monoclinic TiNb$_{2}$Os$_{3}$ in No. 10 by r2SCAN meta-GGA => average volume per atom 16 A^3/atom
hexagonal MgReH$_{9}$ in No. 174 by r2SCAN meta-GGA => average volume per atom 11 A^3/atom
Rb2TlAuS2 in Cc by r2SCAN+rVV10 => average volume per atom 33 A^3/atom
monoclinic KLiPbO$_{2}$ in No. 8 by HSE06+D3 => average volume per atom 16 A^3/atom
PbBeF4 in P21 by HSE06+D3 => average volume per atom 13 A^3/atom [expt.: PbBeF4 (Pnma): volume 12.91 Å³/atom (diffraction)]
orthorhombic Ga$_{2}$(SO$_{4}$)F$_{4}$ in No. 23 by r2SCAN0 => average volume per atom 11 A^3/atom
orthorhombic EuPtIn in No. 62 by r2SCAN meta-GGA => average volume per atom 23 A^3/atom
orthorhombic Cr$_{2}$VWO$_{8}$ in No. 44 by r2SCAN+U => average volume per atom 10 A^3/atom
hexagonal Ba$_{3}$Ir(CN)$_{3}$ in No. 174 by r2SCAN meta-GGA => average volume per atom 22 A^3/atom
monoclinic MgSnO$_{2}$(OH)$_{2}$ in No. 4 by r2SCAN+rVV10 => average volume per atom 9 A^3/atom
tetragonal Zn$_{2}$TeS in No. 115 by r2SCAN+rVV10 => average volume per atom 24 A^3/atom
trigonal PrNiTeO$_{6}$ in No. 163 by r2SCAN meta-GGA => average volume per atom 13 A^3/atom
orthorhombic Mg$_{2}$Cd$_{3}$Pb$_{4}$ in No. 67 by r2SCAN meta-GGA => average volume per atom 26 A^3/atom
MAX-phase Sc$_{2}$GaC by r2SCAN meta-GGA => average volume per atom 17 A^3/atom
CsGaSnTe4 in C2/c by r2SCAN+rVV10 => average volume per atom 44 A^3/atom
Ni3Cl8 in P-3m1 by r2SCAN meta-GGA => average volume per atom 23 A^3/atom
orthorhombic WBI$_{2}$Cl$_{4}$ in No. 25 by r2SCAN+D4 => average volume per atom 31 A^3/atom
monoclinic CoVO$_{2}$(OH)$_{2}$ in No. 4 by r2SCAN+rVV10 => average volume per atom 8 A^3/atom
beta-BaCu$_{2}$S$_{2}$ by HSEsol => average volume per atom 19 A^3/atom [expt.: BaCu2S2 (Pnma): volume 19.67 Å³/atom (diffraction)]
K2PtCl3F in Amm2 by r2SCAN meta-GGA => average volume per atom 25 A^3/atom
tetragonal BaYbTe$_{4}$ in No. 125 by DFT (PBE) => average volume per atom 35 A^3/atom
CaPd2Cd in Cmcm by r2SCAN meta-GGA => average volume per atom 20 A^3/atom
tetragonal terbium niobate in No. 141 by r2SCAN meta-GGA => average volume per atom 15 A^3/atom [expt.: TbNbO4 (C2/c): volume 12.99 Å³/atom (296 K, diffraction)]
hexagonal MnRu$_{2}$O$_{6}$ in No. 193 by r2SCAN+U => average volume per atom 12 A^3/atom